compound & symmetry & system & functional & remark & result & experiment \\
\hline
BaCaTi2O6 & P4/mmm & +1.5% biaxial strain in the (110) plane & rigid-ion Morse (force field) & - & volume 12.4 Å³ per atom & - \\
C15 Pt$_2$Na & Fd$\bar{3}$m, cubic & - & PBE & - & lattice constant a 7.577 Å; density 12.62 g/cm³; mean distance to the nearest neighbour 2.833 Å & a = 7.48 Å (C15 Cu2Mg type) \\
AlY$_3$O$_6$ & R3, rhombohedral & under uniaxial strain of -3.6% in the [11$\bar{2}$0] direction & PBEsol & - & energy relative to the unstrained cell 9.663 meV/atom; uniaxial stress, positive in tension -6.473 GPa & - \\
TaNbN2 & Pc & - & PBEsol & - & formation energy -1.34 eV per atom & - \\
Cu$_6$NiPt & P4/mmm, tetragonal & +4.5% equibiaxial strain in (001) & PBEsol & - & volume 11.7 Å³ per atom & - \\
ZrGeO$_4$ & I$\bar{4}$m2, tetragonal & - & PBEsol & - & volume 12.5 Å³ per atom & ZrGeO4 (I41/a): volume = 10.41 Å³/atom (diffraction) \\
CaBaSn$_2$O$_6$ & P4/mmm, #123 & lattice fixed to that of CaPbSn$_2$O$_6$ & PBE & doubtful & hole mass (harmonic mean over directions) 1.795 m_e & - \\
Ni$_2$Mn & I4/mmm, tetragonal & - & SevenNet-l3i5 (machine-learned potential) & not the ground state & lowest optical phonon at the zone centre (negative if imaginary) 179.3 cm⁻¹ & - \\
Ti$_2$ZrBa$_3$O$_9$ & Pmm2, orthorhombic & pressure: 10 GPa & PBEsol & - & mean electron effective mass 0.95 electron masses & - \\
GaIn$_2$Sb$_3$ & C222, orthorhombic & - & MACE-MPA-0 (machine-learned potential) & - & bulk modulus 44 GPa & - \\
TiNbSr$_2$O$_6$ & P4/mmm, tetragonal & - & PBE & - & density of states within about 0.2 eV of the Fermi level 0.186 states/eV per atom & - \\
MnTe & P63/mmc & +3.6% biaxial strain in the (0001) plane, other dimensions held & PBEsol & - & mean Fermi velocity 3.049 10⁵ m/s; largest spin moment on one atom 3.778 μB; energy relative to the unstrained cell 13.30 meV/atom; mean in-plane stress, positive in tension 3.214 GPa & MnTe (P63/mmc): ordered moment = 4.62 μB (for Mn, at 2 K, by neutron diffraction, on a single crystal) \\
CsBr & P6$_3$/mmc, hexagonal & - & PBE & - & calculated band gap 4.05 eV & CsBr (Pm-3m): band gap = 7.3 eV \\
Hf$_3$ZrO$_8$ & Cmmm, orthorhombic & using the ZrTi$_3$O$_8$ cell parameters & PBEsol & - & calculated smallest direct gap 4.071 eV & - \\
MnNb$_4$C$_2$S$_4$ & P2/m, monoclinic & under uniaxial strain of +3% in the [100] direction & PBEsol & - & longest distance from C to its first shell of neighbours 2.264 Å; mean transverse strain -0.649 % & - \\
NiCo$_2$Fe$_3$ & P4/mmm, tetragonal & - & PBEsol & doubtful: it includes the strain energy of another functional's geometry & formation energy 0.02 eV per atom & - \\
Ti$_3$NbO$_8$ & C2/m, monoclinic & -1% equibiaxial strain in (001) & PET-OMat-S (machine-learned potential) & - & energy relative to the unstrained cell 2.089 meV/atom; mean in-plane stress, positive in tension -3.026 GPa & - \\
RbSn$_2$PCl$_6$ & P4/mmm, tetragonal & - & PBEsol & - & lattice constant a 5.291 Å; lattice constant c 10.79 Å; density 3.115 g/cm³; mean distance to the nearest neighbour 2.870 Å; shortest distance from P to its first shell of neighbours 3.741 Å; longest distance from P to its first shell of neighbours 3.972 Å & - \\
Al$_2$ScInN$_4$ & Pm, monoclinic & - & PET-MAD-S 1.6 (machine-learned potential) & - & volume 12.5 Å³ per atom & - \\
ZrNi4Zn & F-43m & +0.8% uniaxial strain along [001] & PBEsol & - & volume 12.5 Å³ per atom & - \\
Al$_3$InSc$_2$N$_6$ & Amm2, orthorhombic & +2% equibiaxial strain in (001) & PBE & doubtful & longest distance from Al to its first shell of neighbours 2.244 Å & - \\
ZnPdMg$_2$ & P4/mmm, tetragonal & under uniaxial strain of -1% in the [110] direction & LDA & - & density of states within about 0.2 eV of the Fermi level 0.296 states/eV per atom; energy relative to the unstrained cell 0.697 meV/atom; uniaxial stress, positive in tension -1.197 GPa & - \\
ZB GaAs & - & under uniaxial strain of +3% in the [110] direction & PBEsol & doubtful: the gap is so narrow that the bands may be crossed or inverted & calculated smallest direct gap 0.068 eV & unstrained GaAs (zincblende, F-43m): band gap = 1.43 eV \\
OsBaSrO$_4$ & I4mm, tetragonal & - & PBEsol & - & density 8.022 g/cm³; mean distance to the nearest neighbour 2.150 Å; lattice constant a 3.900 Å; lattice constant c 13.04 Å; mean distance from the Ba site to its first shell of neighbours 2.521 Å & - \\
MoWSe$_4$ & P$\bar{6}$m2, hexagonal & -1.2% equibiaxial strain in (0001) & GLLB-SC & - & mean electron effective mass 0.47 electron masses & - \\
YAgF$_2$I$_2$ & R3m, rhombohedral & - & PBE+D3(BJ) & - & formation energy -2.09 eV per atom & - \\
CuAu-I AlGaAs$_2$ & - & - & LDA & - & density 4.619 g/cm³; mean distance to the nearest neighbour 2.432 Å; lattice constant a 3.974 Å; lattice constant c 5.612 Å; shortest distance from Ga to another atom 2.432 Å & - \\
Cd3ZnS4 & P3m1 & - & PET-OMat-S (machine-learned potential) & - & lowest optical phonon at the zone centre (negative if imaginary) 36.39 cm⁻¹ & - \\
HfVO4 & Cmmm & -1.5% biaxial strain in the (001) plane & PBEsol & - & lattice constant a 6.429 Å; lattice constant b 6.490 Å; lattice constant c 3.119 Å; density 7.488 g/cm³; mean distance to the nearest neighbour 1.938 Å; shortest distance from V to its first shell of neighbours 1.883 Å & - \\
pyrochlore Mn$_2$Y$_2$O$_7$ & - & -1.5% equibiaxial strain in (001) & PBEsol & - & volume 10.7 Å³ per atom & unstrained Mn2Y2O7 (Fd-3m): volume = 11.03 Å³/atom (diffraction) \\
Nb$_2$Ti$_5$N$_7$ & C2/m, monoclinic & C2/m site ordering, fraction of unlike pairs = 38% & LDA & - & density of states within about 0.4 eV of the Fermi level 0.409 states/eV per atom; energy relative to the C2/m order with 48% unlike pairs 0.490 meV/atom & - \\
SnMgLi$_2$ & P4/mmm, tetragonal & - & PBE & - & density 3.356 g/cm³; mean distance to the nearest neighbour 2.945 Å; lattice constant a 4.576 Å; lattice constant c 3.708 Å; mean distance from the Sn site to its 12 nearest neighbours 3.042 Å & - \\